Sn2Fe2Ag4Se7S (Pm), at 4 GPa by DFT-PBEsol => magnetic moment 0.00 μB per atom
Pt2Co4Fe2Mn (P3m1), -2% biaxial strain in the (0001) plane by DFT-PBEsol => magnetic moment 1.30 μB per atom
Co4Ir2MoNb (Amm2) by hybrid DFT (HSE06) => magnetic moment 0.88 μB per atom
C4H12Br4FeAs (F-43m), at 2 GPa by r²SCAN+D3(BJ) => magnetic moment 0.23 μB per atom
Pt2PuSi2 (P4/nmm), +1.5% biaxial strain in the (001) plane by DFT-PBEsol (remark: not the ground state) => magnetic moment 1.07 μB per atom
NiPd2Fe (P2/m) by hybrid DFT (HSE06) => magnetic moment 1.21 μB per atom
nickel titanium oxide (NiTiO3) (R32), R32 order with 88% unlike pairs by DFT (r2SCAN) (remark: not the ground state) => magnetic moment 0.40 μB per atom; vs lab value: NiTiO3 (R-3): saturation moment per atom 0.446 μB (in a saturating field, 1.5 K, pulsed-field magnetisation)
Ni3Cd (Pmm2) by hybrid DFT (HSE06) => magnetic moment 0.53 μB per atom
PtCo2Fe5 (R3m), on the lattice of Fe5Co2Ni by HISS => magnetic moment 2.39 μB per atom
GaMoOF2 (P4/mmm) by DFT (r2SCAN) (remark: doubtful) => magnetic moment 0.23 μB per atom
V5CrFe4 (P4/mmm) by rVV10 => magnetic moment 0.25 μB per atom
CuAl2-type iron digermanide by HISS => magnetic moment 0.72 μB per atom